MnFe2 (space group P-3m1), (0001) surface, 7.3 Å film / PBE (remark: doubtful) / work function 4.03 eV
In4Ga2P3As3 (space group #1), neutral antisite In on the P sublattice (site 2 of 3), calculated in a cell of 24 atoms / LDA / calculated gap between filled and empty levels 0.000 eV
Ga6N5As (space group #156) / revPBE (remark: doubtful: it includes the strain energy of another functional's geometry) / formation energy -0.14 eV/atom
Ti2InN3 (space group P-3m1), (10-10) surface, 10.6 Å film / PBEsol / density of states within about 0.2 eV of the Fermi level 0.299 states/eV per atom
MgSe2 (space group P63/mmc), P substituting for Se, 1 in 16 / rSCAN / density of states within about 0.4 eV of the Fermi level 0.213 states/eV per atom
SrAuSi3 (space group #107), (1 0 0)-oriented surface, film thickness 4.4 Å / LDA / calculated band gap 0.00 eV [measured: bulk SrAuSi3 (I4mm): band gap = 0 eV (a metal, no gap)]
LaLuO3 (lanthanum lutetium oxide) (space group #156), (11-20)-oriented surface, film thickness 5.6 Å / PBE / ionization potential 4.13 eV
NiCr2O4 (space group Fd-3m) / WC / density of states within about 0.4 eV of the Fermi level 0.501 states/eV per atom / spin polarisation near the Fermi level 99.55 % / largest spin moment on one atom 2.651 μB [measured: NiCr2O4 (Fddd): ordered moment = 1.83 μB (for Ni, 2 K, neutron powder diffraction)]
rock-salt ZrN (space group Fm-3m), (110) surface, 9.6 Å film / PBE (remark: doubtful: it includes the strain energy of another functional's geometry) / surface energy 2.53 J/m2
CaAl2Si2 (space group #164), Ga substitutional on Al, 25% Ga substitution / LDA / density of states within about 0.4 eV of the Fermi level 0.164 states/eV per atom
VW (space group #65), (0 1 0)-oriented surface, film thickness 8.8 Å / SevenNet-0 (machine-learned potential) / surface energy 3.69 J/m2
Y2C (diyttrium carbide), (11-20) film, approx. thickness 7 Å, La instead of the outermost Y / PBEsol / work function 2.40 eV
Au4Al (space group #166), (10-11)-oriented surface, film thickness 7.7 Å / PBEsol / calculated band gap 0.00 eV [measured: bulk Au4Al (P213): band gap = 0 eV (a metal, no gap)]
GeSSe (space group P3m1), P substituting for S (site 1 of 2), 25% P / r2SCAN / density of states within about 0.4 eV of the Fermi level 0.236 states/eV per atom
ScGe2SbSe5 (space group #156), sheet, number of layers: 1 / LDA (remark: doubtful) / ionization potential 6.40 eV
ordered Si0.125Ge0.875 (space group #215) / Tersoff (force field) / bulk modulus 78 GPa
Ni2Si (space group Fm-3m), neutral Ni vacancy, 24-atom cell / PBE / mean outward shift of the defect site's first shell of neighbours -0.080 Å / largest shift of a host atom 0.080 Å
spinel CdIn2O4 (space group Fd-3m), neutral Cd vacancy, 28-atom cell / r2SCAN / net spin moment of the cell 2 μB / largest spin moment on one atom 0.427 μB
HfTiGe2 (space group Amm2), Zr substituting for Hf, 25% Zr / r2SCAN / density of states within about 0.4 eV of the Fermi level 0.435 states/eV per atom
BaMoS4 (space group #88) / r2SCAN / lattice constant a 6.486 Å / lattice constant c 16.33 Å / density 3.497 g/cm³ / mean distance to the nearest neighbour 2.364 Å / shortest distance between two atoms 2.188 Å
c-boron nitride, (1 1 0)-oriented surface, film thickness 7.6 Å / non-SCC DFTB+LJ (tight binding) / surface energy 1.74 J/m2
LaYAl2O6 (space group #155), neutral vacancy on the La sublattice, 40-atom simulation cell, with respect to the elemental phases / PBE / formation energy 12.39 eV
ordered Ta1.5Nb0.5O5 (space group #6), neutral interstitial Nb, 28-atom simulation cell, with respect to the elemental phases / LDA / formation energy 2.24 eV
Rh2Cu3Al5 (space group Cm), (010) surface, 6.1 Å film / PBE / surface energy 1.50 J/m2